DFT results

Compound; Space group; System; Method; Remark; Result; lab value
famatinite-type Cu3AsSe4; -; +5.4% shear, axes [100] and [001]; PBEsol; -; calculated band gap 0.00 eV; unstrained Cu3AsSe4 (I-42m): band gap = 0.88 eV (298 K)
NbF5; P4/n; -; HSE06+D3; -; calculated band gap 7.18 eV; -
M'-YTaO4; -; -; LAK; doubtful: it includes the strain energy of another functional's geometry; E_form -3.67 eV atom⁻¹; formation enthalpy = -2067 kJ/mol (M' monoclinic, powder, 298 K, oxide melt solution calorimetry with literature oxide enthalpies)
Ir8Ge; I4/mmm; -; SevenNet-l3i5 (machine-learned potential); -; E_form -0.02 eV atom⁻¹; -
Ta7Co; Im-3m; -; HSE12s; -; calculated band gap 0.00 eV; -
Ti2CrSi6; C222; -; TPSS; -; DOS within ~0.2 eV of E_F 0.354 states/eV per atom; -
C2HgN2O2; Cmce; -; PET-OMat-S+D3(BJ) (machine-learned potential); -; V/N 16.0 Å3/atom; -
GdAgOS; P4/nmm; -; MACE-MPA-0 (machine-learned potential); -; lowest optical phonon frequency at Γ (imaginary shown as negative) -26.86 cm⁻¹; -
Ba4Hf3Se10; I4/mmm; -; r²SCAN; -; directionally averaged hole effective mass (harmonic mean) 0.671 m₀; -
α-O; -; [010] axis strained uniaxially by +1%; r2SCAN+D3(BJ); -; "maximum atom-resolved spin moment 0.659 μB; energy difference ΔE with respect to the unstrained lattice 0.031 meV/atom; uniaxial stress (tension positive) 0.054 GPa"; -
LiIn5S4Se4; P-42m; [110] axis strained uniaxially by +2%; PBEsol; -; "directionally averaged hole effective mass (harmonic mean) 0.377 m₀; energy difference ΔE with respect to the unstrained lattice 1.653 meV/atom; uniaxial stress (tension positive) 1.113 GPa"; -
Au6InSb; Pmm2; -; PBEsol; -; V/N 18.4 Å3/atom; -
Al7NP3As3; R3m; -; GFN1-xTB (tight binding); -; V/N 20.2 Å3/atom; -
PdAg; Pmmn; -; r²SCAN; -; θ_D from elastic constants 271.3 K; -
ScCrW4; Cm; -; HSE06; -; calculated band gap 0.00 eV; -
MnFeGe2; P4/mmm; in the unit cell of MnFeSi2; LDA; -; net spin moment 0.06 Bohr magnetons per atom; -
ZnSe; P42/mnm; -; r²SCAN; -; "calculated density 5.012 g/cc; ⟨d_NN⟩ 2.429 Å; length of lattice vector a 6.886 Å; cell parameter along the c axis 4.034 Å; average nearest-neighbor distance at the 4-coordinate Zn site 2.458 Å"; ZnSe (F-43m): density = 5.27 g/cm³ (300 K)
ordered CaNiSi0.75Ge0.25; R3; in the unit cell of Ca4Pt4Si3Ge; HSE06; -; DOS within ~0.4 eV of E_F 0.282 states/eV per atom; -
MgCd5S5Se; P3m1; -; r²SCAN; -; "calculated density 4.470 g/cc; ⟨d_NN⟩ 2.533 Å; length of lattice vector a 4.165 Å; cell parameter along the c axis 20.42 Å; average nearest-neighbor distance at the 4-coordinate Cd site 2.565 Å"; -
ordered Ba0.25Ca0.75S; Cmmm; P2/m atomic arrangement; HSE06; -; calculated band gap 3.21 eV; -
Cs3AlF6; I4/m; -; PET-MAD-S 1.6 (machine-learned potential); -; V/N 19.8 Å3/atom; Cs3AlF6 (Fm-3m): volume = 20.26 Å³/atom (diffraction)
Ta5Cr2; C2/m; in the unit cell of Ta5Mo2; PBEsol; -; K_0 170 GPa; -
ordered Si0.5Ge0.2Sn0.3; Imm2; -; r²SCAN; -; V/N 24.7 Å3/atom; -
BaPbAu2As2; P-3m1; biaxially strained by -0.8% in the (11-20) plane; PET-OMAD-S (machine-learned potential); -; V/N 24.5 Å3/atom; -